CeRh [Cmcm, #63] by r²SCAN (remark: One compound that might be among its lowest competing phases, Ce5Rh4 (from the Materials Project, space group Pnma, with 36 atoms in its primitive cell), went uncalculated, so the energy above the hull may be too low) → energy above hull (E_hull) 0.0 meV per atom
YbNiH3 [Pm-3m, #221] by r²SCAN → average Bader volume of Yb 14.4 Å^3, average Bader volume of Ni 12.1 Å^3, average Bader volume of H 5.3 Å^3
C26H20B2F8N8Pd [P-1, #2] by r²SCAN+rVV10 shifted to the HSE06 gap → principal refractive index at 589 nm (31° from a) 1.51, refractive index at 37° from [001] at a wavelength of 589 nm 1.97, index of refraction at 41° to the b-axis for a wavelength of 589 nm 2.16
Cs4PtTe [P4/mmm] by r²SCAN → formation energy per atom -0.66 eV atom⁻¹
Ba2Si5N8 [Pmn2_1, #31] by r²SCAN → compression modulus 174 GPa
YInSn2 [P4/mmm, #123] by r²SCAN → closest In–Sn contact distance 3.28 Å, closest Y–Sn contact distance 3.28 Å
C15 Laves phase TaV2 by r²SCAN (remark: metallic, and in good metals electrons carry most of the heat) → electronic thermal conductivity κe at 300 K estimated using the Wiedemann-Franz law 7.0 W/mK, K/G 6.51, speed of longitudinal sound waves 4.89 km/s, S-wave velocity VS 1.75 km/s, mean sound speed 1.98 km/s, characteristic Debye temperature Θ 240 K, theoretical minimum κL 0.77 W/mK [observed: Debye temperature 295 K (polycrystal, from elastic constants, resonant ultrasound spectroscopy)]
CsNpPuO6 [C2/m, #12] by r²SCAN → effective density of states at the valence band edge at 300 K 2.4e+20 cm⁻³, VB1–VB2 splitting in the spin channel of the VBM 0.00 eV, energy separation between the spin-up and spin-down valence-band maxima 0.17 eV
Zr3(AsO4)4(O2)2 [P-1, #2] by r²SCAN → formation energy per atom -1.88 eV atom⁻¹
Au13Si2 [P-1] by r²SCAN → mean net atomic charge of Au from Bader analysis -0.17 e, mean net atomic charge of Si from Bader analysis 1.13 e
Y6C2Se2S [C2/m] by r²SCAN → free-carrier plasma energy without interband screening 2.94 eV, minimum principal-axis bare plasma energy ħω_p,min 2.24 eV, energy of the lowest plasmon mode 16.33 eV, percentage of solar radiation absorbed by an opaque slab 63 %, T_vis of a 10 nm film 48 %, hyperbolic bandwidth 0.00 eV
CuTiS3 [Pnma, #62] by r²SCAN → free-carrier plasma energy without interband screening 2.34 eV, minimum principal-axis bare plasma energy ħω_p,min 1.42 eV, energy of the lowest plasmon mode 1.20 eV, width of the transparent region above the plasmon frequency 0.00 eV, percentage of solar radiation absorbed by an opaque slab 62 %, T_vis of a 10 nm film 38 %
Rh2CrSb [I4/mmm] by r²SCAN → imaginary part of the interband dielectric function at 3 eV 16, imaginary part of the interband dielectric function at 5 eV 8.7
La3NSe2 [C2/c, #15] by r²SCAN+rVV10 → V/N 24.7 A^3/atom
Ti3Pt3Al2 [P63/mcm] by r²SCAN → partial DOS of Ti 3d states at EF per eV and Ti atom 0.77, partial DOS of Pt 5d states at EF per eV and Pt atom 0.15, partial DOS of Al 3p states at EF per eV and Al atom 0.28
RuRhZnSb [F-43m, #216] by r²SCAN → real part of the dielectric constant at a wavelength of 633 nm 4.1, ε2 at 633 nm 25
K2NaAgSe2 [Ibam, #72] by r²SCAN+rVV10 → ΔE(VB1–VB2) 0.02 eV
AcCdIO6 [P312, #149] by r²SCAN → energy above hull (E_hull) 0.0 meV per atom, E_coh per atom 4.15 eV atom⁻¹, mass per unit volume 6.76 g/cm^3, ΔHf (incl. SOC) -1.598 eV atom⁻¹
CuAmSe2 [P3m1, #156] by r²SCAN → formation energy per atom -1.18 eV atom⁻¹
NaAlTe2 [I-42d, #122] by r²SCAN+rVV10 → in-plane (ab) hole effective mass 0.92 m_0, hole effective mass along the c axis 0.38 m_0
SmOs4B4 [P4_2/n, #86] by r²SCAN → modulus of rigidity (G) 104 GPa, Young's modulus of elasticity 277 GPa, Poisson's ratio (μ) 0.33, mass per unit volume 13.9 g/cm^3, B 273 GPa, universal anisotropy index A^U 0.82
Y2Rh5Sb2 [P4/mmm, #123] by r²SCAN → ωp 2.99 eV, Fermi velocity vF (rms) 2.94 ×10⁵ m/s, resistivity–mean free path product (ρλ) 19.1 ×10⁻¹⁶ Ω m², smallest intraband plasma frequency 2.98 eV, ωp,max 3.03 eV, ρλ along the most favorable axis 18.2 ×10⁻¹⁶ Ω m²
GdMnGe2O7 [Cmme] by r²SCAN+U → stiffness coefficient c11 188 GPa, stiffness coefficient c12 99.5 GPa, stiffness coefficient c13 101 GPa, stiffness coefficient c22 269 GPa, stiffness coefficient c23 130 GPa, stiffness coefficient c33 266 GPa
Zr4Ir3Pt [Pm] by r²SCAN → V/N 18.6 A^3/atom